* cubic double perovskite strontium nickel molybdate, +3% [001]/[110] shear strain: PBEsol average nearest-neighbour interatomic distance 2.083 angstrom, shortest Ni–neighbor distance in the first coordination shell 1.997 angstrom, maximum distance from Ni to its first-shell neighbors 1.997 angstrom
* fluorite-type cobalt disilicide (Fm-3m, No. 225): r²SCAN (remark: without LO-TO splitting) highest optical phonon frequency at Γ 348 1/cm
* tetragonal In2NP (P-4m2, No. 115): PET-OMAD-S (machine-learned potential) formation energy from the elements 0.03 eV per atom
* ordered Cd0.5Mg0.5Cl2, two-dimensional (2D) nanosheet, +0.8% in-plane biaxial strain: PET-MAD-S 1.6+D3(BJ) (machine-learned potential) E_strain 0.754 meV/atom, average in-plane stress (tensile positive) 0.364 N/m
* GeSi3 (R3m), at 1 GPa: Tersoff (force field) atomic volume 20.4 A^3/atom
* rutile SnO2 (P42/mnm), +1.2% biaxial strain in the (110) plane: rigid-ion Morse (force field) E_strain 5.352 meV/atom, mean biaxial stress (tension positive) 5.814 GPa
* BaSrHf2O6 (Imm2): SevenNet-l3i5 (machine-learned potential) atomic volume 14.4 A^3/atom
* hexagonal InAlS3 (P63/mmc, No. 194): PBEsol K0 84 GPa
* TaTe4 (P4/mcc): PBE K0 33 GPa
* monoclinic Pt3S2Se4 (C2/m, No. 12): PBE+D3(BJ) (remark: doubtful) polycrystalline shear modulus in the Voigt-Reuss-Hill approximation 41.57 GPa, modulus of elasticity (Hill average) 102.5 GPa, ν_VRH 0.233, aggregate compressional wave velocity VP 3.573 km s⁻¹, shear sound speed (polycrystalline) 2.110 km s⁻¹, Debye temperature from elastic constants 260.5 K
* monoclinic Na4Ag2Co3O6 (C2/c, No. 15): PBE+U net magnetization 0.20 μB per atom
* hexagonal AlBN2 (P-6m2, No. 187), under 1 GPa: PBE+D3(BJ) calculated min. direct gap 2.245 eV
* TiPtTe4 (P2/m), at 6 GPa: LDA density of states within about 0.2 eV of the Fermi energy 0.610 states/eV per atom, largest atomic spin magnetic moment 0.000 μ_B
* SnSiGe2 (C2/m), +2% biaxial strain in the (001) plane, other dimensions held: PBE E_strain 8.138 meV/atom, mean biaxial stress (tension positive) 2.491 GPa
* tetragonal Y2PtZn (P4/mmm, No. 123), (001) in-plane biaxial strain of +0.5%: PBEsol calculated energy gap 0.00 eV
* orthorhombic SrNi2AuIn3 (Pmmn, No. 59): PBE largest atomic spin magnetic moment 0.000 μ_B
* cesium silver antimony chloride double perovskite (Fm-3m, No. 225): LDA mh* (harmonic average over directions) 0.342 m_e
* orthorhombic ordered Mg0.5Zn0.5O (Pmmn, No. 59), +2.4% [001] uniaxial strain: r²SCAN calculated energy gap 2.60 eV [experiment: Mg0.5Zn0.5O (alloy): band gap 4.5 eV (film, metastable solid solution)]
* α-LiH2N (I-4, No. 82): PBEsol atomic volume 7.7 A^3/atom [experiment: volume 8.13 Å³/atom (diffraction)]
* Ga6BAs3Sb4 (R3m): PET-OMat-S (machine-learned potential) K0 53 GPa
* MnP-type palladium monosilicide (Pnma, No. 62), (010) in-plane biaxial strain of +0.8%: PBE atomic volume 15.1 A^3/atom [experiment: unstrained PdSi (Pnma): volume 14.51 Å³/atom (diffraction)]
* tetragonal BaPbHf2O6 (I4mm, No. 107): r²SCAN calculated energy gap 3.97 eV
* Y2Al5GaN8 (P4/mmm): HSE06+D3(BJ)-ATM calculated energy gap 3.11 eV
* NaInO2 (R-3m), at 4.5 GPa: PET-OMat-S+D3(BJ) (machine-learned potential) atomic volume 12.0 A^3/atom
* xenotime yttrium phosphate: PBE atomic volume 12.3 A^3/atom [experiment: volume 11.90 Å³/atom (diffraction)]
* CsNiAs2Te7 (C2): MACE-MPA-0 (machine-learned potential) (remark: doubtful: it relaxed to a cell whose proportions differ from the given one's by over 8%) frequency of the lowest Γ-point optical mode (negative values denote imaginary frequencies) 22.85 1/cm
* HgS (Cmcm): vdW-DF2 atomic volume 26.5 A^3/atom [experiment: HgS (F-43m): volume 25.05 Å³/atom (diffraction)]
* Al3NAs2 (P3m1): r²SCAN formation energy from the elements -0.56 eV per atom
* hexagonal close-packed zirconium, under biaxial strain of -3.6% in the (0001) plane, other dimensions fixed: PBEsol average nearest-neighbour interatomic distance 3.070 angstrom, shortest Zr–neighbor distance in the first coordination shell 3.070 angstrom, maximum distance from Zr to its first-shell neighbors 3.114 angstrom
* tetragonal InScAl2N4 (P-42m, No. 111): PET-OMat-S (machine-learned potential) K0 155 GPa
* monoclinic GaAlO3 (C2/m), -1% biaxial strain in the (001) plane: PBEsol calculated energy gap 3.41 eV [experiment: GaAlO3 (alloy, R-3c): band gap 6.45 eV (film, XPS energy-loss onset)]
* monoclinic Pb6SSe2Te3 (C2/m, No. 12): PBE0@PBE calculated min. direct gap 1.634 eV